Calculated properties

Task: estimate the HISS result for N_O in sodium sulphite (P3̄, No. 147) (site fraction 1/18) (remark: doubtful).
Answer: theoretical width of the largest electronic gap close to EF 3.360 eV

Task: estimate the M06-2X result for Ca_Cu in copper(II) metasilicate (Pmma, No. 51) (site fraction 1/8) (remark: not the ground state; doubtful).
Answer: theoretical width of the largest electronic gap close to EF 7.987 eV, theoretical E_LUMO − E_HOMO 7.987 eV, M_tot per cell 5 μ_B and max. atomic spin moment ms 0.849 μ_B
In experiments on undoped CuSiO3 (dehydrated dioptase, R-3), the band gap is 3.52 eV (powder, 300 K, UV-VIS reflectance).